HSE06 run on orthorhombic Ir₅W [Cmmm, orthorhombic] (remark: without LO-TO splitting) finished: maximum zone-center phonon frequency (no LO-TO splitting) = 225 cm-1
PET-OMat-S (machine-learned potential) run on tetragonal WO₃ [P4/nmm, tetragonal] (remark: without LO-TO splitting) finished: maximum zone-center phonon frequency (no LO-TO splitting) = 983 cm-1
r2SCAN run on BiNbO4 [C2/c], -1% biaxial strain in the (001) plane (remark: without LO-TO splitting) finished: maximum zone-center phonon frequency (no LO-TO splitting) = 753 cm-1; vs observed: unstrained BiNbO4 (Pnna): highest zone-centre phonon = 894 cm⁻¹ (powder, Raman scattering at room temperature)
r2SCAN run on trigonal Zn₃SnSe₃Te [P3m1, trigonal] (remark: without LO-TO splitting) finished: maximum zone-center phonon frequency (no LO-TO splitting) = 215 cm-1
PET-OMat-S (machine-learned potential) run on NbC [Cmcm] (remark: without LO-TO splitting) finished: maximum zone-center phonon frequency (no LO-TO splitting) = 560 cm-1
r2SCAN run on Ta3AlC2 [P63/mmc], +1% uniaxial strain along [1-100] (remark: without LO-TO splitting) finished: maximum zone-center phonon frequency (no LO-TO splitting) = 695 cm-1
PBEsol run on orthorhombic IrCoRuW [Pmmm, orthorhombic] (remark: without LO-TO splitting) finished: maximum zone-center phonon frequency (no LO-TO splitting) = 219 cm-1
PBEsol run on cubic ordered Mg₀.₇₅Cd₀.₂₅Te [P4̄3m, cubic], uniaxial strain ε = -1.5% along [111] (remark: without LO-TO splitting) finished: maximum zone-center phonon frequency (no LO-TO splitting) = 270 cm-1
MACE-MPA-0 (machine-learned potential) run on cubic Ru₃TiC [Pm3̄m, cubic] (remark: without LO-TO splitting) finished: maximum zone-center phonon frequency (no LO-TO splitting) = 495 cm-1
PBEsol run on LuO3 [Cmcm], +1% biaxial strain in the (001) plane (remark: without LO-TO splitting) finished: maximum zone-center phonon frequency (no LO-TO splitting) = 1169 cm-1
PBEsol run on cubic Cu₆Mg₂B [Fm3̄m, cubic] (remark: without LO-TO splitting) finished: maximum zone-center phonon frequency (no LO-TO splitting) = 585 cm-1
GAM run on orthorhombic CsO [Cmce, orthorhombic] (remark: without LO-TO splitting) finished: maximum zone-center phonon frequency (no LO-TO splitting) = 758 cm-1; vs observed: CsO (Immm): highest zone-centre phonon = 742.5 cm⁻¹ (powder, Raman)
PBEsol run on trigonal AlGa₂N₂P [P3m1, trigonal] (remark: without LO-TO splitting) finished: maximum zone-center phonon frequency (no LO-TO splitting) = 632 cm-1
PET-OMat-S (machine-learned potential) run on Ga5PAs3Sb [R3m], +1.5% uniaxial strain along [11-20] (remark: without LO-TO splitting) finished: maximum zone-center phonon frequency (no LO-TO splitting) = 336 cm-1
MACE-MPA-0 (machine-learned potential) run on tetragonal ordered Hf₀.₅Zr₀.₅TiAs [I4mm, tetragonal], P = 5 GPa (remark: without LO-TO splitting) finished: maximum zone-center phonon frequency (no LO-TO splitting) = 322 cm-1
PBEsol run on monoclinic ordered ZrTa₀.₅Nb₀.₅O₄F [P2, monoclinic], +2.25% equibiaxial strain in (001) (remark: without LO-TO splitting) finished: maximum zone-center phonon frequency (no LO-TO splitting) = 896 cm-1
r2SCAN run on monoclinic Lu₃LaN₂Se₂F₂ [Cm, monoclinic], -0.5% equibiaxial strain in (010) (remark: without LO-TO splitting) finished: maximum zone-center phonon frequency (no LO-TO splitting) = 598 cm-1
PET-OMAD-S (machine-learned potential) run on orthorhombic Ga₂InNAs₂ [Imm2, orthorhombic] (remark: without LO-TO splitting) finished: maximum zone-center phonon frequency (no LO-TO splitting) = 435 cm-1
PBEsol run on hexagonal InSc₄SiC₂ [P6̄m2, hexagonal] (remark: without LO-TO splitting) finished: maximum zone-center phonon frequency (no LO-TO splitting) = 551 cm-1
PBEsol run on cubic PtPdTi₆ [Pm3̄, cubic], +0.75% equibiaxial strain in (110) (remark: without LO-TO splitting) finished: maximum zone-center phonon frequency (no LO-TO splitting) = 299 cm-1
vdW-DF2 run on orthorhombic AlInSbBi [Pmm2, orthorhombic], (010)-plane biaxial strain: -2.4%, cell clamped out of plane (remark: without LO-TO splitting) finished: maximum zone-center phonon frequency (no LO-TO splitting) = 274 cm-1
PBEsol run on cubic AlCuPtIr [F4̄3m, cubic] (remark: without LO-TO splitting) finished: maximum zone-center phonon frequency (no LO-TO splitting) = 305 cm-1
PBEsol run on rhombohedral ZnAg₂Sr [R3̄m, rhombohedral] (remark: without LO-TO splitting) finished: maximum zone-center phonon frequency (no LO-TO splitting) = 173 cm-1
PBEsol run on Li2PbGeS3Se [Cm], +1% biaxial strain in the (010) plane (remark: without LO-TO splitting) finished: maximum zone-center phonon frequency (no LO-TO splitting) = 379 cm-1